At the DFT-PBE level, the (100) surface of MgSb2 (P21/m) (9.1 Å film) shows a work function Φ of 4.30 eV. At the DFT (LDA) level, a (100)-oriented monoclinic ordered W₀.₄Mo₀.₆ surface (C2/m, no. 12) (t_film = 12.9 Å) shows a work function Φ of 4.43 eV. At the DFT-PBE level, a (001)-oriented orthorhombic MgZn₂O₃ surface (Immm, no. 71) (t_film = 9.0 Å) shows an IP of 5.39 eV. According to DFT (r2SCAN), monoclinic In₂HfSiO₇ (Cm, no. 8) has a lattice parameter a of 6.605 Å, a lattice parameter b of 8.819 Å, a unit cell dimension c of 5.207 Å, a ρ_calc of 6.118 g cm⁻³, a mean nearest-neighbour (NN) spacing of 1.828 Å and a mean nearest-neighbour (NN) distance of hafnium for a coordination number of 4 of 1.960 Å. At the revPBE level, cubic EuTe (Fm3̄m, no. 225) shows a total magnetic moment per atom of 3.50 μB/atom. At the DFT-PBE level, Ga2PAs (R3m) shows a lattice parameter a of 3.978 Å and a unit cell dimension c of 38.97 Å. At the DFT-PBEsol level, a (010)-oriented orthorhombic Zr₄CN surface (Cmmm, no. 65) (t_film = 3.8 Å) shows a surface energy per unit area of 2.11 J m-2. According to WC, CuZnSTe (R3m) has a near-Fermi-level density of states (DOS, window half-width ≈ 0.4 eV) of 0.385 states/eV per atom. At the revPBE level, a (010)-oriented orthorhombic Ga₂AlN₃ surface (Imm2, no. 44) (t_film = 9.5 Å) shows an IP of 5.72 eV. At the DFT-PBEsol level, a (010)-oriented monoclinic ordered Zr₀.₅Ti₀.₅O₂ surface (P2₁/m, no. 11) (t_film = 3.6 Å) shows a surface energy per unit area of 0.56 J m-2. According to DFT-PBE, a carbon dopant on a nitrogen site (C_N) (site 1 of 2) in hexagonal Hf₄AlN₃ (P6₃/mmc, no. 194) (x_C = 16.7%) has a near-Fermi-level density of states (DOS, window half-width ≈ 0.4 eV) of 0.240 states/eV per atom. According to PBE+D3(BJ), a neutral missing selenium atom (v_Se) (next to 3 W) in trigonal NbWS₂Se₂ (P3m1, no. 156) (24-atom supercell, elemental reference states) has a formation energy of 3.38 eV. At the DFT-PBEsol level, Si3Ge2Sn (Cm) shows a lattice parameter a of 13.34 Å, a lattice parameter b of 4.008 Å, a unit cell dimension c of 5.701 Å, a ρ_calc of 4.196 g cm⁻³, a mean nearest-neighbour (NN) spacing of 2.413 Å and a mean nearest-neighbour (NN) distance of germanium for a coordination number of 4 of 2.467 Å. According to GLLB-SC, triclinic ordered BiSbSe₀.₂₅S₀.₂₅Te₂.₅ (P1, no. 1) has an electron effective mass m* of 0.31 m₀. According to DFT (LDA), monoclinic Ni₃Cd₂Sn₂ (C2/m, no. 12) has a near-Fermi-level density of states (DOS, window half-width ≈ 0.2 eV) of 0.554 states/eV per atom. According to DFT (r2SCAN), a (112̄0)-oriented anti-CdCl2-type Cs₂O surface (t_film = 6.2 Å) has an electron affinity of 1.19 eV. Experiment gives Cs2O (R-3m) an electron affinity of 0.6 eV. According to PET-OMat-S (machine-learned potential), rock-salt PbSe has a volume of 30.0 A^3/atom. When it is measured, the volume is 28.71 Å³/atom (diffraction). At the DFT-PBE level, a (001)-oriented monoclinic Fe₃Ni₂ surface (C2/m, no. 12) (t_film = 16.5 Å) shows a total magnetic moment per atom of 1.85 μB/atom. According to DFT (r2SCAN), cubic Cu₂AgSn (Fm3̄m, no. 225) has a near-Fermi-level density of states (DOS, window half-width ≈ 0.4 eV) of 0.206 states/eV per atom. At the DFT (LDA) level, orthorhombic ordered NbAs₀.₅P₀.₅ (Imm2, no. 44) shows a near-Fermi-level density of states (DOS, window half-width ≈ 0.4 eV) of 0.291 states/eV per atom. At the DFT-PBEsol level, O substituting for C (next to 2 Hf and 4 Ta) in HfTaC2 (P4/mmm) (1 in 16) (remark: doubtful) shows a substitution energy E_sub of -3.04 eV. According to SevenNet-l3i5 (machine-learned potential), orthorhombic W₃GeSi₅ (Fmm2, no. 42) has a Hill shear modulus of 97.39 GPa and a VRH Young's modulus of 254.9 GPa. At the DFT-PBE level, a lead dopant on a tin site (Pb_Sn) in C15b Laves phase MgCu₄Sn (substituted fraction x = 1/4) shows a substitution energy E_sub of 0.64 eV. According to DFT-PBEsol, the (010) surface of Bi4PO4Cl (C2/m) (5.7 Å film) has a mean nearest-neighbour (NN) spacing of 2.313 Å, a film thickness measured between the outermost atomic centers of 4.151 Å and a shortest interatomic contact of 2.109 Å.